DFT results

| Compound | Space group | Case | Theory | Remark | Bulk modulus [GPa] | lab value |
|---|---|---|---|---|---|---|
| antiperovskite Ca<sub>3</sub>SnO | - | - | DFT-PBE | - | 55 | - |
| Sc3In2N5 | I4/mmm | - | SevenNet-0 (machine-learned potential) | - | 192 | - |
| Mg<sub>2</sub>ZrTiO<sub>6</sub> | P4/mmm, tetragonal | - | SevenNet-l3i5 (machine-learned potential) | - | 169 | - |
| TiMoCN | P3m1, trigonal | - | PET-MAD-S 1.6 (machine-learned potential) | - | 267 | - |
| Cu2InGaO4 | P-3m1 | - | DFT-PBE | - | 130 | - |
| TaSi<sub>4</sub>C<sub>5</sub> | R3m, rhombohedral | - | PET-MAD-S 1.6 (machine-learned potential) | - | 206 | - |
| YInN<sub>2</sub> | Pm, monoclinic | - | PET-OMat-S (machine-learned potential) | - | 150 | - |
| AgTlSe<sub>2</sub> | I4<sub>1</sub>/amd, tetragonal | - | PET-OMat-S (machine-learned potential) | - | 49 | - |
| Y2AlN3 | Immm | - | DFT-PBEsol | - | 180 | - |
| Ga<sub>4</sub>AlPAs<sub>4</sub> | Cm, monoclinic | - | PET-OMat-S+D3(BJ) (machine-learned potential) | - | 70 | - |
| TaSi<sub>2</sub> | I4/mmm, tetragonal | - | r2SCAN+rVV10 | - | 194 | TaSi2 (P6422): bulk modulus = 192.5 GPa (295 K, resonant ultrasound spectroscopy) |
| LaAuAl | P6<sub>3</sub>/mmc, hexagonal | - | SevenNet-l3i5 (machine-learned potential) | - | 61 | - |
| Al<sub>8</sub>P<sub>3</sub>As<sub>2</sub>Sb<sub>3</sub> | P3m1, trigonal | - | PET-MAD-S 1.6 (machine-learned potential) | - | 65 | - |
| V | Im-3m, cubic | - | MACE-MPA-0 (machine-learned potential) | - | 185 | bulk modulus = 156 GPa (polycrystal, 298 K) |
| Ta2CrMoP4 | P3m1 | - | PET-OMat-S (machine-learned potential) | - | 194 | - |
| pyrite-type SnO<sub>2</sub> | - | - | rigid-ion Morse (force field) | - | 230 | bulk modulus = 307 GPa (powder, diamond-anvil X-ray diffraction) |
| FeCoSi<sub>4</sub> | Fd-3m, cubic | - | DFT-PBE | - | 177 | - |
| AgTiAl2 | P-6m2 | - | PET-OMat-S (machine-learned potential) | - | 108 | - |
| YGaN<sub>2</sub> | P4/mmm, tetragonal | keeping the YInN<sub>2</sub> lattice | PET-OMat-S (machine-learned potential) | - | 97 | - |
| wurtzite GaP | - | - | BLYP+D3 | - | 71 | GaP (F-43m): bulk modulus = 91.43 GPa |
| VFe | Pm-3m, cubic | - | DFT-PBEsol | - | 235 | bulk modulus = 176 GPa (ultrasonic pulse-echo) |
| BaHg2P2 | P-3m1 | - | PET-OMat-S (machine-learned potential) | - | 46 | - |
| Y<sub>3</sub>TiN<sub>4</sub> | Pm-3m, cubic | - | SevenNet-l3i5 (machine-learned potential) | - | 190 | - |
| marcasite-type RuAs2 | Pnnm | - | DFT (r2SCAN) | - | 162 | - |
| ScSe | Fm-3m, cubic | keeping the YSe lattice | PET-OMat-S (machine-learned potential) | - | 39 | - |
| FeNbO<sub>4</sub> | Cmmm, orthorhombic | - | PET-OMat-S (machine-learned potential) | not the ground state | 184 | - |
| Lu<sub>2</sub>ZnS<sub>4</sub> | Fd-3m, cubic | - | DFT-PBEsol | - | 78 | - |
| InAlBi2 | R-3m | - | PET-OMAD-S (machine-learned potential) | - | 47 | - |
| PbGeSi4N8 | R3m | - | GFN1-xTB (tight binding) | - | 192 | - |
| Cr<sub>4</sub>CN<sub>3</sub> | Pm-3m, cubic | external pressure of 7.5 GPa | DFT-PBEsol | - | 333 | - |
| BaScBO<sub>3</sub>F<sub>2</sub> | P-62c, hexagonal | - | SevenNet-0 (machine-learned potential) | - | 55 | - |
| BAlSbAs | P1, triclinic | - | PET-MAD-S 1.6 (machine-learned potential) | - | 75 | - |